Simulation summary

Mg2Sc6O [Fm-3m, #225]
functional: r2SCAN
density of electronic states g(E) within roughly 0.2 eV on either side of the Fermi level: 0.936 states/eV per atom

CaAgF4 [I41/a, #88]
functional: SevenNet-0+D3(BJ) (machine-learned potential)
bulk elastic modulus: 55 GPa

SrMnSb2 [P4/nmm], (100) surface, 8.7 Å film
functional: PBEsol
remark: not the ground state
density of electronic states g(E) within roughly 0.2 eV on either side of the Fermi level: 0.690 states/eV per atom
spin polarization P close to the Fermi level: 5.27 %
largest single-site spin moment (m_max): 2.901 μB

KPb2C2O6F [P63/mmc, #194]
functional: HSE06+D3
calculated minimum direct band gap: 4.774 eV
hole eff. mass (directional harmonic avg.): 0.936 m₀
lab value: band gap = 3.9 eV (UV-vis absorption edge)

ordered Hf0.25Zr0.75O2 [C222, #21], neutral Hf self-interstitial, supercell of 36 atoms
functional: HSE06
remark: doubtful: a label or description may not fit the structure that was computed
maximum atomic displacement in the host lattice: 2.602 angstrom

TaW3Se6Te2 [P-6m2], neutral W vacancy (next to 6 Se), 36-atom cell
functional: TM
density of electronic states g(E) within roughly 0.4 eV on either side of the Fermi level: 0.531 states/eV per atom

Ba2AlTe4 [P21/m], As substituting for Te (site 1 of 3), 1 in 16
functional: optPBE-vdW
remark: doubtful
density of electronic states g(E) within roughly 0.4 eV on either side of the Fermi level: 0.210 states/eV per atom

NiTi [I4/mmm, #139]
functional: BEEF-vdW
density of electronic states g(E) within roughly 0.4 eV on either side of the Fermi level: 1.232 states/eV per atom
spin polarization P close to the Fermi level: 0.23 %
largest single-site spin moment (m_max): 0.670 μB

Zn8S5SeTe2 [P3m1, #156], neutral S antisite on the Te site (site 1 of 2), 64-site supercell, all Δμ = 0 relative to the elemental phases
functional: r2SCAN+D4
defect formation enthalpy ΔH_f: -1.32 eV

NiCuF6 [R-3, #148], (11-20)-oriented surface, thickness t = 9.7 Å
functional: vdW-DF-cx
remark: doubtful: it includes the strain energy of another functional's geometry
specific surface energy: 0.89 J m⁻²

VMo3Ga2C2 [P3m1, #156], (11-20)-oriented surface, thickness t = 6.0 Å
functional: PBEsol
specific surface energy: 2.69 J m⁻²

Li2WF6 [P-31m, #162], neutral Li monovacancy, supercell of 27 atoms
functional: r2SCAN
mean radial shift ⟨Δr⟩ of the defect's first neighbours (negative if inward): 0.070 angstrom
maximum atomic displacement in the host lattice: 0.091 angstrom

Ti2CSb [R-3m, #166]
functional: rev-vdW-DF2
density of electronic states g(E) within roughly 0.2 eV on either side of the Fermi level: 0.875 states/eV per atom
⟨v_F⟩: 3.656 10⁵ m/s

Y2ScN3 [P-3m1, #164], (11-20)-oriented surface, thickness t = 5.0 Å
functional: PET-MAD-S 1.6 (machine-learned potential)
specific surface energy: 2.74 J m⁻²

Hf3Pt2PdZnIn2 [Amm2, #38], (010)-oriented surface, thickness t = 19.3 Å
functional: PBEsol
specific surface energy: 1.88 J m⁻²

HfZrCS [P63mc, #186], substitutional I impurity at the S site, 1 in every 8 substituted
functional: r2SCAN
unit-cell parameter a: 3.423 angstrom
c-axis length: 12.28 angstrom
average of the 6 shortest interatomic distances from the doping site: 2.835 angstrom
relative change in mean atomic volume: 2.557 %

AgIn4 [I4/m, #87], (001)-oriented surface, thickness t = 9.8 Å
functional: optB86b-vdW
remark: doubtful: the cells may differ in a second way, such as a distortion that only some of them made, so their differences needn't come from the stated change
E_vac − E_F: 4.08 eV

Y2MnSi2 [C2/m, #12], neutral Si monovacancy (next to 3 Mn, 1 Si and 5 Y), 30-site supercell, all Δμ = 0 relative to the elemental phases
functional: MACE-MPA-0 (machine-learned potential)
defect formation enthalpy ΔH_f: 2.94 eV

Ni3Cu2Ga [Cmmm], (100) surface, 7.3 Å film
functional: HSE06
density of electronic states g(E) within roughly 0.2 eV on either side of the Fermi level: 0.366 states/eV per atom

stannite Cu2ZnGeSe4 [I-42m], Si substituting for Se, 1 in 16
functional: HSE06
substitution energy E_sub: 3.00 eV

Ni2Al [Pnma, #62]
functional: HSE06
density of electronic states g(E) within roughly 0.4 eV on either side of the Fermi level: 0.382 states/eV per atom
G_H: 67.93 GPa
VRH Young's modulus: 181.5 GPa
ν_VRH: 0.336
longitudinal wave speed c_L in a polycrystal: 6.209 km/s
shear sound speed (polycrystalline): 3.088 km/s

Pt5InBi [P4/mmm], neutral Pt vacancy (12-fold site), 28-atom cell, from the pure elements
functional: HSE06
remark: doubtful: it includes the strain energy of another functional's geometry
defect formation enthalpy ΔH_f: 0.95 eV

SrTl2O2 [R-3m, #166]
functional: r2SCAN+D3(BJ)
calculated minimum direct band gap: 2.090 eV

FeCo5Ga6 [Immm, #71], (001)-oriented surface, thickness t = 18.1 Å
functional: HSE06
calculated band gap E_g: 0.00 eV

TaRh2Zn [I4/mmm], Pt substituting for Rh, 1 in 16
functional: SevenNet-0 (machine-learned potential)
substitution energy E_sub: -0.13 eV

TiAgIn [C2/m, #12], (001)-oriented surface, thickness t = 9.6 Å
functional: BEEF-vdW
remark: doubtful: a label or description may not fit the structure that was computed
magnetic moment: 0.41 μ_B/atom

Ta2W4Ga7B [C2, #5]
functional: r2SCAN
E_form: 0.26 eV/atom

TaNbMoMn [F-43m], (110) surface, 6.6 Å film
functional: SevenNet-0 (machine-learned potential)
specific surface energy: 2.64 J m⁻²

gamma-Nb4N3, substitutional Re impurity at the Nb site (5-fold site), 1 in every 20 substituted
functional: r2SCAN+SOC
density of electronic states g(E) within roughly 0.4 eV on either side of the Fermi level: 0.358 states/eV per atom

Cd3Zn3S4Se2 [P-4m2, #115], neutral S monovacancy (site 2 of 2), supercell of 24 atoms
functional: HSE06
calculated largest energy gap near the Fermi level: 1.962 eV
calculated HOMO-LUMO energy gap ΔE_HL: 1.962 eV

Y2AlCo2Ir [C2/m]
functional: LDA
density of electronic states g(E) within roughly 0.4 eV on either side of the Fermi level: 1.062 states/eV per atom

Tl2Cu2SnSe4 [Fmm2, #42], (110)-oriented surface, thickness t = 4.0 Å
functional: r2SCAN
EA: 4.19 eV